cuprite-type Ag2O, (111) slab, thickness t = 8.1 Å / HSE06 / calculated minimum direct band gap 1.591 eV; vs lab value: bulk Ag2O (Pn-3m): band gap 1.2 eV (approximate value)
Sb2SeTe2 in R-3m, 2D sheet, 2L / HSE06 / calculated minimum direct band gap 0.746 eV; vs lab value: bulk Sb2SeTe2 (alloy, R-3m): band gap 0.42 eV (98 K, FTIR)
ScGe2SbSe5 in P3m1 / rev-vdW-DF2 / calculated minimum direct band gap 0.652 eV
InTeI in P21/c / r2SCAN+D4 / calculated minimum direct band gap 1.987 eV
WMoTe4 in C2/m, sheet, 3 layers / HSE06@PBE / calculated minimum direct band gap 1.347 eV
tetragonal BaO2 / HSE06@PBE / calculated minimum direct band gap 3.895 eV
rock-salt AgCl, (110) slab, thickness t = 9.6 Å / HSE06@PBE / calculated minimum direct band gap 2.493 eV; vs lab value: bulk AgCl (Fm-3m): smallest direct gap 5.15 eV
AlB2N3 in P3m1, (11-20) slab, thickness t = 8.2 Å / HSE06@PBE / calculated minimum direct band gap 3.785 eV
Mo2S3Te in Cm, 2D sheet, 2L / HSE06@PBE / calculated minimum direct band gap 1.187 eV
Cs2TiCl6 in Fm-3m, (111) surface, 17.6 Å film / revTPSS / calculated minimum direct band gap 2.477 eV
Si3H in P-3m1 / HSE06@PBE / calculated minimum direct band gap 2.049 eV
InSbTe3 in R3m, 2D sheet, 1L / LDA / calculated minimum direct band gap 0.966 eV